CHGNet 0.3.0 (machine-learned potential) run on stannite-type Cu2CdSnSe4, +3% equibiaxial strain in (001) finished: average volume per atom = 25.5 Å³/atom [observed: unstrained Cu2CdSnSe4 (I-42m): volume 24.26 Å³/atom (diffraction)]
PBEsol run on Rb8SnGeS8 (space group F-43m), [001] axis strained uniaxially by +1.5% finished: calculated band gap Eg = 2.01 eV
r2SCAN run on AgSn2As2 (space group R-3m) finished: electronic DOS in a window of about ±0.2 eV centered on the Fermi energy = 0.324 states/eV per atom
PBEsol run on Ti2MoWFe8 (space group P3m1) (remark: doubtful) finished: net magnetic moment μ = 0.15 μB per atom